Simulation summary

- EuZnIn in Imm2, +1.6% biaxial strain in the (001) plane, other dimensions held: GGA-PBEsol net spin moment 2.3 Bohr magnetons per atom; vs experiment: unstrained EuZnIn (alloy, Imma): saturation moment per atom = 2.333 μB (in a saturating field, 5 K, magnetisation)
- Gd2Pd6In in P-3m1: r²SCAN net spin moment 1.6 Bohr magnetons per atom
- Fe3As in Pm-3m: GGA-PBEsol net spin moment 1.6 Bohr magnetons per atom
- Fe4PtNi in Cmmm, -1.6% biaxial strain in the (001) plane: r²SCAN net spin moment 2.1 Bohr magnetons per atom
- HfVO4 in C2/m, +2.4% biaxial strain in the (001) plane, other dimensions held: mBEEF net spin moment 0.2 Bohr magnetons per atom
- CaMnAsH in P4/nmm: LDA net spin moment 0.4 Bohr magnetons per atom
- CrRhPd6 in P4/mmm: PBEsol+SOC (remark: doubtful) net spin moment 0.0 Bohr magnetons per atom
- VZrPt2S8 in P3m1: r2SCAN+D3(BJ) net spin moment 0.1 Bohr magnetons per atom
- chromium disulfide (CrS2) in P-3m1: r2SCAN+rVV10 net spin moment 0.7 Bohr magnetons per atom
- MnNi5Ga4 in P4/mmm: LAK net spin moment 0.5 Bohr magnetons per atom
- Co4PtRh3 in R3m, at 2.5 GPa: r²SCAN net spin moment 1.2 Bohr magnetons per atom
- Mn5CuGe2 in Amm2: GGA-PBEsol net spin moment 1.1 Bohr magnetons per atom
- TiMoCo3Pt3 in P-4m2: TM net spin moment 0.4 Bohr magnetons per atom
- BaOsF6 in R-3m: PBEsol+SOC net spin moment 0.2 Bohr magnetons per atom
- Pt6Mn5Fe in C2/m: HSE net spin moment 2.3 Bohr magnetons per atom
- Fe4CoNi3 in P4mm, +3% biaxial strain in the (100) plane: LAK net spin moment 1.9 Bohr magnetons per atom